Computed values

r2SCAN meta-GGA gives the (111) surface plane of LaIrO3 (Pnma, no. 62) (remark: may be polar) a surface energy of 1.6 J/m2.

r2SCAN+rVV10 predicts that Cs2Ru8Ir4Al7Ge3Si2 (I4/mmm, no. 139) has a volume of 16 Å³/atom.

r2SCAN meta-GGA predicts that GaV2O4 (I41/amd, no. 141) has a largest atomic moment of 1.78 μB, a magnetisation of 0.00 T, a size of the spin polarisation at Fermi level of 0.00 % and a lead of parallel spins over the best other order of -186 meV per magnetic atom.

r2SCAN meta-GGA gives ScTi5N3 (Pmn21, no. 31) a shear modulus of 125 GPa and a Young's modulus of 311 GPa.

r2SCAN meta-GGA predicts that BaSiF6 (R-3m) has a net magnetic moment of 0.0 μB/atom.

DFT (PBEsol) predicts that Ni4ZnGa3Pb (P4/nmm, no. 129) has a density of 9.67 g/cm³, an energy above competing phases of 75 meV/atom and a states at Fermi level of 0.49 per eV per atom.

r2SCAN meta-GGA gives MgGaAlON2 (Cmc21, no. 36) a volume of 11 Å³/atom.

PBE0 predicts that KC3ON4H (C2/c) has a formation energy of -0.4 eV/atom.

r2SCAN meta-GGA gives KCu3O4 (P4/mmm, no. 123) a shear modulus of 31 GPa and a Young's modulus of 79 GPa.

HSE06 hybrid DFT predicts that Bi2MgPtO6 (P21/c, no. 14) has a formation energy of -1.3 eV/atom.

r2SCAN+rVV10 gives B4AsP3 (P3m1, no. 156) a net magnetic moment of 0.0 μB/atom.

r2SCAN meta-GGA predicts that Sc5As2 (Cmcm, no. 63) (remark: the magnetic order is undecided) has a net magnetic moment of 0.0 μB/atom.

r2SCAN meta-GGA predicts that MgIn2GeN4 (I-42m, no. 121) has a density of 5.84 g/cm³, an energy above competing phases of 40 meV/atom and a cohesive energy of 4.07 eV/atom.

DFT-LDA predicts that the (211) surface plane of SmPt2Ge (Pnma, no. 62) has a surface energy of 1.4 J/m2.

r2SCAN meta-GGA predicts that TlCu2Se2 (I4/mmm, no. 139) has a density of 7.63 g/cm³, an energy above competing phases of -42 meV/atom, a cohesive energy of 3.31 eV/atom and a states at Fermi level of 0.43 per eV per atom.

the study of doping limits (r2SCAN+rVV10, against HSE06's band edges) gives GeSi7 (P-43m, no. 215) a p-type doping limit above the valence-band top of -1.44 eV and a n-type doping limit below the conduction-band bottom of -1.33 eV.

r2SCAN+rVV10 predicts that Cd4ZnBe3S8 (Pc, no. 7) has a volume of 20 Å³/atom.

r2SCAN meta-GGA gives Sr10O(AsO4)6 (P-6) a net magnetic moment of 0.0 μB/atom.

r2SCAN meta-GGA predicts that Fe3InTe3 (P21/m, no. 11) has a formation energy of -0.1 eV/atom.

r2SCAN meta-GGA gives the (111) surface of LaInN2 (Pnma) a surface energy of 1.3 J/m2.

r2SCAN meta-GGA gives CdIn3GeN5 (P21, no. 4) a formation energy of -0.1 eV/atom.

HSE06 hybrid DFT predicts that CsZn4Al5Te12 (P1, no. 1) has a calculated least direct gap of 2.71 eV and a calculated band gap with spin-orbit coupling of 2.47 eV.

Experimentally, CuAlTe2 (I-42d) has a band gap of 2.06 eV. HSE06 hybrid DFT gives CuAlTe2 (P21/c) a calculated least direct gap of 2.39 eV.

GW (G0W0@r2SCAN) predicts that SnGe2Si (I-42d) (start: r²SCAN) has a calculated band gap of 1.0 eV.

derived from HSE06, and from the study of a defect (r2SCAN, against HSE06's band edges, with one trapped carrier's self-interaction removed) gives N_O in CuNbO3 (C2/m, no. 12) a distance of the dopant's acceptor level from the nearer band edge of 0.42 eV.

r2SCAN meta-GGA predicts that neutral Va_O in MgSi(BO3)2 (R-3, no. 148) (O-rich growth conditions) has a formation energy of 6.8 eV.

G0W0 with spin-orbit coupling gives CsAgSiTe3 (C2/m, no. 12) a calculated band gap of 2.0 eV.

r2SCAN meta-GGA gives Sr5In (Pnma, no. 62) a formation energy of -0.2 eV/atom.

r2SCAN meta-GGA gives gallium orthovanadate (C2/m, no. 12) a formation energy of -2.3 eV/atom.

r2SCAN meta-GGA gives the (110) surface plane of Cu3Al2 (I4/mmm, no. 139) a surface energy of 1.1 J/m2.

r2SCAN meta-GGA predicts that the (011) surface plane of Hf3GaN (Cmcm, no. 63) has a work function of 3.7 eV.

r2SCAN meta-GGA predicts that Cs2La2Ti3O10 (P21/c, no. 14) has a net magnetic moment of 0.0 μB/atom.